{"compound": "Sn3Mg3Se2Te4", "space_group": "No. 12", "system": "uniaxial strain ∥ [001]: +3%", "method": "SOGGA11", "atomic volume [Å³/atom]": 27.1}
{"compound": "InAlB2P4", "space_group": "P3m1", "method": "PET-MAD-S 1.6 (machine-learned potential)", "atomic volume [Å³/atom]": 16.9}
{"compound": "YSc2Pd3", "space_group": "P4/mmm", "system": "-1.6% biaxial strain in the (001) plane", "method": "PET-MAD-S 1.6 (machine-learned potential)", "atomic volume [Å³/atom]": 18.7}
{"compound": "In2Ni3Se2", "space_group": "No. 166", "method": "MACE-MPA-0 (machine-learned potential)", "atomic volume [Å³/atom]": 17.7}
{"compound": "high-pressure clinoenstatite (MgSiO3)", "space_group": "C2/c", "system": "-1% biaxial strain in the (100) plane", "method": "rigid-ion Morse (force field)", "atomic volume [Å³/atom]": 10.9, "experiment": "unstrained MgSiO3 (Pbca): volume 10.40 Å³/atom (diffraction)"}
{"compound": "Pb4Sn4SeSTe6", "space_group": "No. 2", "method": "PBEsol", "atomic volume [Å³/atom]": 30.5}
{"compound": "BiCu2Mg2Sb", "space_group": "No. 115", "method": "r2SCAN", "atomic volume [Å³/atom]": 20.6}
{"compound": "PdY3", "space_group": "No. 63", "system": "pressure: 6 GPa", "method": "PBEsol", "atomic volume [Å³/atom]": 24.0}
{"compound": "NiCo3", "space_group": "No. 166", "method": "AM05", "atomic volume [Å³/atom]": 10.3}
{"compound": "Al5Co4Mo", "space_group": "No. 123", "system": "biaxially strained by +2.4% in the (001) plane", "method": "r2SCAN+SOC", "atomic volume [Å³/atom]": 12.3}
{"compound": "MnTaVGe", "space_group": "No. 216", "method": "SOGGA", "atomic volume [Å³/atom]": 13.6}
{"compound": "MoTa6", "space_group": "No. 139", "method": "PBEsol", "atomic volume [Å³/atom]": 17.3}
{"compound": "Fe2SrS6", "space_group": "No. 162", "method": "r2SCAN", "atomic volume [Å³/atom]": 20.8}
{"compound": "MoNbO5", "space_group": "No. 38", "system": "pressure: 2 GPa", "method": "SevenNet-0 (machine-learned potential)", "atomic volume [Å³/atom]": 14.0}
{"compound": "AgLi2NaI4", "space_group": "No. 121", "method": "PBEsol", "atomic volume [Å³/atom]": 34.9}
{"compound": "Fe3CrTe4", "space_group": "No. 215", "method": "r2SCAN", "remark": "doubtful", "atomic volume [Å³/atom]": 25.6}
{"compound": "SnSe", "space_group": "No. 216", "method": "LDA", "atomic volume [Å³/atom]": 35.5, "experiment": "SnSe (Fm-3m): volume 27.27 Å³/atom (diffraction)"}
{"compound": "Cu8CoTi7", "space_group": "No. 25", "system": "uniaxial strain ∥ [001]: +1.5%", "method": "PBEsol", "atomic volume [Å³/atom]": 13.5}
{"compound": "TaRbCl6", "space_group": "No. 12", "method": "PBEsol", "remark": "doubtful: it relaxed to a cell whose proportions differ from the given one's by over 8%", "atomic volume [Å³/atom]": 28.3}
{"compound": "NiMnPd6S8", "space_group": "No. 10", "system": "uniaxial strain ∥ [100]: +1%", "method": "PET-OMat-S (machine-learned potential)", "atomic volume [Å³/atom]": 17.4}
{"compound": "GaInCdGeN4", "space_group": "No. 82", "method": "PBEsol", "atomic volume [Å³/atom]": 13.1}
{"compound": "Al4Hf2Y", "space_group": "No. 139", "method": "PBEsol", "atomic volume [Å³/atom]": 19.8}
{"compound": "thortveitite-type Mn2As2O7", "system": "AFM, alternating (001) planes", "method": "PBEsol", "atomic volume [Å³/atom]": 12.7, "experiment": "Mn2As2O7 (C2/m): volume 12.57 Å³/atom (295 K, diffraction)"}
{"compound": "UPSe", "space_group": "No. 129", "method": "PBEsol", "atomic volume [Å³/atom]": 19.7, "experiment": "volume 21.30 Å³/atom (diffraction)"}